Computed values

Crystal	Space group	Method	Result	measured
B-type Y2O3	-	r²SCAN	volume 14 Å^3/atom	Y2O3 (Ia-3): volume 14.89 Å³/atom (diffraction)
Cs2MnS2	Ibam	r²SCAN	largest local moment 4.11 Bohr magnetons; μ0M 0.00 T; energy advantage of parallel spin alignment over the best alternative arrangement -149 meV per magnetic atom	-
Cu3NbPdS4	#23	r2SCAN+rVV10	volume 18 Å^3/atom	-
Cs2AgCuF6	Fm-3m	HSE	theoretical minimum direct band gap 2.49 eV; volumetric mass density 5.33 g/cc	-
Nb5Ir13Pd2	#123	r²SCAN	E_f -0.6 eV per atom	-
ZrBrCl	#12	r2SCAN+rVV10	E_f -1.8 eV per atom	-
CuAuI2	#111	r2SCAN+rVV10	E_f 0.0 eV per atom	-
CsAlS2	#70	GGA-PBE	E_f -1.4 eV per atom	-
CaNi4Pt4Al4	#139	GGA-PBE	volumetric mass density 10.22 g/cc; energy relative to competing phases 135 meV/atom; cohesive energy (E_coh) 5.01 eV per atom; electronic density of states at the Fermi level N(EF) 0.49 per eV per atom	-
LiBaBi	#62	GGA-PBE	theoretical bandgap energy 0.5 eV	-
K2NiF4-type K2MnF4	-	r²SCAN	net magnetization 0.0 μ_B/atom	-
ZnSe·2H2O	#31	r2SCAN+D4	volumetric mass density 3.00 g/cc; energy relative to competing phases 31 meV/atom	-
Fe3AlC	#166	r²SCAN	volume 11 Å^3/atom	-
NaLiO	#215	r²SCAN	volume 11 Å^3/atom	-
Li2MoO4	Fddd	GGA-PBE	volumetric mass density 2.59 g/cc; energy relative to competing phases 26 meV/atom; cohesive energy (E_coh) 5.33 eV per atom	Li2MoO4 (R-3): density 3.03 g/cm³ (single crystal)
La4Mg3Al	#229	r²SCAN	volume 30 Å^3/atom	-